Calculated properties

With DFT-PBE, we obtain for half-Heusler HfPtSn a formation energy from the elements of -0.96 eV atom⁻¹.

Calculations on alpha-TeO2 (P41212) with revPBE+D3 yield an electronic part of the relative permittivity (ε_el) of 5.91. Experimentally, it has an electronic permittivity of 5.38 (alpha, tetragonal paratellurite, single crystal, along c, 300 K, FT-IR reflectance).